DFT results

At the phonons alone in PBEsol, at 300 K level, Rh6Ti2B (Fm-3m, cubic) shows a mean free path of electrons at 300 K of 7.7 nm.
According to r2SCAN, beta-TiLi2O3 has a highest vibration at Γ, without the longitudinal shift of 734 cm⁻¹, a scattering efficiency of the strongest Raman line between 120 and 400 cm⁻¹ of 25.9 10⁻⁹ per cm and steradian, a scattering efficiency of all the Raman lines between 120 and 400 cm⁻¹, longitudinal ones aside of 141.3 10⁻⁹ per cm and steradian and a share of the strongest Raman line between 120 and 400 cm⁻¹ in the spectrum's area of 3 %.
At the PBEsol, quasi-harmonic to first order level, Zn2CaSi2 (I4/mmm, tetragonal) shows a mean linear thermal expansion at 300 K by PBEsol of 16.1 10⁻⁶/K, a mean linear thermal expansion from 300 to 1000 K by PBEsol of 17.1 10⁻⁶/K and a mean Grüneisen parameter at 300 K by PBEsol of 1.65.
According to r²SCAN+rVV10, LaTlS2 (R-3m, rhombohedral) has a net magnetic moment of 0.00 μB/atom.
According to phonons alone in r²SCAN, at 300 K, Al4Ni2Li (P4/mmm, tetragonal) has a mean free path of electrons at 300 K in r2SCAN of 15.2 nm.
According to PBEsol, TaO(AsO4) (Pnma) has a volume of 14.1 Å³/atom.
According to HSE06, MgOHF (Pmn2_1, orthorhombic) has a computed least direct gap of 7.03 eV.
According to r2SCAN, Cd5K34SiO24 (P31m, trigonal) has a computed Kane energy of the transition across the least direct gap of 1.61 eV.
At the r²SCAN+rVV10 level, PtCs2F6 (P-3m1, trigonal) shows a net magnetic moment of 0.00 μB/atom.
At the r²SCAN+rVV10 level, BeThSi (P6_3/mmc, hexagonal) shows a formation energy of -0.69 eV/atom.
According to r2SCAN, Mg6PtCd2 (P-62m) has a density of 5.13 g/cm³, an energy above competing phases of 18 meV/atom, a cohesive energy of 2.32 eV/atom and a states at Fermi level of 0.35 per eV per atom.
At the r²SCAN+rVV10 level, AsOBr (C2, monoclinic) shows a net magnetic moment of 0.00 μB/atom.
At the r²SCAN+rVV10, from the optical spectrum level, Ni2YGe2 (I4/mmm, tetragonal) shows a plasma energy of the free electrons of 4.99 eV.
According to r2SCAN, DyCsSiS4 (P2_12_12_1, orthorhombic) (temperature: 300) has a lattice thermal conductivity in its best direction at 300 K by the Boltzmann equation in r2SCAN of 1.22 W/(m K), a mean lattice thermal conductivity with one isotope of each element at 300 K by the Boltzmann equation in r2SCAN of 0.84 W/(m K), a share of the heat-carrying phonons' scattering that is by four-phonon collisions at 300 K by the Boltzmann equation in r2SCAN of 14 % and a free path beyond which half of the heat is carried at 300 K by the Boltzmann equation in r2SCAN of 10.9 nm.
At the r2SCAN level, Lu2Na2B2TeO10 (P2_1/c, monoclinic) shows a computed Kane energy of the transition across the least direct gap of 0.00 eV.
At the r²SCAN+U level, LaLiO2 (P4/mmm, tetragonal) shows a volume of 12.9 Å³/atom.
At the r2SCAN level, CaP2O6 (Pbca, orthorhombic) (spin-restricted) shows a density of 2.47 g/cm³ and a cohesive energy of 5.56 eV/atom. As measured, CaP2O6 (tetragonal) has a density of 2.82 g/cm³.
According to r2SCAN, BN (F-43m) has an electronic permittivity of 4.45, a lowest optical vibration at Γ of 1044 cm⁻¹, a highest vibration at Γ, with the longitudinal shift of 1302 cm⁻¹ and a mean frequency of the polar vibrations of 1044 cm⁻¹. Experiment gives BN (F-43m) an electronic permittivity of 4.5.
According to r²SCAN+rVV10, Cd3K2GeP4 (Cm, monoclinic) has a net magnetic moment of 0.00 μB/atom.
At the r2SCAN level, K2Pd3S4 (Fddd) shows a net magnetic moment of 0.00 μB/atom.
According to r2SCAN, RuFeP8 (C2, monoclinic) has a mean electron effective mass of 0.88 m_e.
According to the Bethe-Salpeter equation (on r²SCAN's bands), YSCl (Pmmn, orthorhombic) has a binding energy of the lowest singlet exciton by the Bethe-Salpeter equation of 0.399 eV and a height of the lowest singlet exciton above the lowest triplet of 101.4 meV.
At the optB86b-vdW level, TaSeS (P3m1, trigonal) shows a density of 7.91 g/cm³, an energy above competing phases of 24 meV/atom and a states at Fermi level of 0.54 per eV per atom.
At the HSE06 level, NbAcO4 (I4_1/a, tetragonal) shows a computed band gap of 6.05 eV.
At the r²SCAN+rVV10 level, Th2KTe6 (Amm2, orthorhombic) shows a computed band gap of 0.00 eV.
At the HSE06 level, K4ZnPF3 (P63/mmc) shows a computed band gap of 2.09 eV.
At the r2SCAN level, anti-K2NiF4-type Ca4Sb2O shows a mean electron effective mass of 0.27 m_e.
According to r²SCAN+rVV10, LiAsH2 (P-421m) has a density of 2.40 g/cm³ and a cohesive energy of 2.49 eV/atom.
According to phonons alone in PBEsol, at 300 K, GaZnNi3Ge (P-6m2, hexagonal) has a mean free path of electrons at 300 K of 15.1 nm.
According to r2SCAN, NaPF6 (Fm-3m) (remark: without LO-TO splitting) has a highest zone-center phonon frequency of 819 cm-1.
At the r2SCAN level, SnSrS3 (Pnma, orthorhombic) shows a computed Kane energy of the transition across the least direct gap of 0.03 eV.
At the r²SCAN+rVV10 level, NiMo2VB3 (Cmcm, orthorhombic) shows a net magnetic moment of 0.00 μB/atom.